tilasite (CaMg(AsO4)F): theory against experiment

Density. In the lab it is 3.7 g/cm³ (tilasite) and 3.77 g/cm³ (tilasite, single crystal). Calculations give 3.8 g/cm³ with DFT-r2SCAN, 3.83 g/cm³ with r2SCANh, 3.75 g/cm³ with DFT-HSE06 and 3.85 g/cm³ with r2SCAN+rVV10.

Volume. Measurements give 12.11 Å³/atom (diffraction). Calculations give 12.74 Å³/atom with SevenNet-0 (machine-learned potential), 11.98 Å³/atom with r2SCAN+rVV10, 12.15 Å³/atom with DFT-PBEsol, 12.15 Å³/atom with PET-MAD-S 1.6 (machine-learned potential), 12.06 Å³/atom with r2SCANh, 12.27 Å³/atom with DFT-HSE06, 12.74 Å³/atom with SevenNet-l3i5 (machine-learned potential), 12.14 Å³/atom with DFT-r2SCAN, 12.95 Å³/atom with rMS-RPBEl and 12.02 Å³/atom with r2SCAN+D3(BJ)-ATM.